First-principles data

compound, symmetry, system, experiment, theory, remark, result
Nb2O5Sr2, "P2_1, #4", -, -, r2SCAN, -, E_f -2.8 eV per atom
Li5NbO4, "Pnma, #62", -, -, r2SCAN, -, E_f -2.1 eV per atom
BaF5Ru, "P2_12_12_1, #19", -, -, r2SCAN, -, computed VBM–CBM gap 0.8 eV
AgCuO2Pd, "P-1, #2", -, -, r2SCAN, -, net spin moment 0.0 μB per atom
CaF2, "Pnma, #62", -, "bulk modulus 74 GPa (powder, diamond-anvil X-ray diffraction)", r2SCAN, -, compression modulus 85 GPa
WCo6Ge, Fm-3m, "double counting: fixed, bands: r2scan, kelvin: 600", -, r2SCAN+DMFT at 600 K with a fixed double counting, -, "DMFT magnetic-ion character of the band-edge states (lesser of the two edge values, 0 if there is no gap or a broad band defines it) 0.00 %"
O3V2, "Fddd, #70", -, O3V2 (R-3c): volume 9.88 Å³/atom (diffraction), r2SCAN, -, volume per atom 10 A^3/atom
β-Br2Sr, -, -, Br2Sr (P4/n): formation enthalpy -717.6 kJ/mol (298 K), r2SCAN, -, E_f -2.4 eV per atom
K2Co2O5, Cmcm, -, -, r2SCAN, -, density 2.70 g/cm³; cohesive energy 4.15 eV per atom
cryolite-type F6Na3Ni, -, -, -, r2SCAN, the magnetic order is undecided, max. atomic moment 0.84 μB; saturation magnetization 0.10 T; energy of the lowest non-ferromagnetic order relative to the ferromagnetic state 0.0 meV per magnetic atom
GeO7Ta2, "C2/c, #15", -, -, r2SCAN+rVV10, -, density 8.32 g/cm³; E_compound − E_competing phases 45 meV/atom; cohesive energy 6.79 eV per atom
VWN3, Pca21, -, -, r2SCAN+rVV10, -, density 9.01 g/cm³; E_compound − E_competing phases 124 meV/atom; cohesive energy 6.31 eV per atom
Cr2Ni3O6, "C2/m, #12", -, -, r2SCAN+U, -, shear modulus G 102 GPa; modulus of elasticity 258 GPa
HfMg2V, "P4/m, #83", -, -, r2SCAN, -, E_f 0.1 eV per atom
(10-14) AlC2Tc surface, "P6_3/mmc, #194", -, -, r2SCAN, -, surface energy per unit area 2.6 J/m²
C6F36P2Sr, "R-3, #148", -, -, r2SCAN+rVV10, -, density 2.54 g/cm³; E_compound − E_competing phases 18 meV/atom; cohesive energy 4.33 eV per atom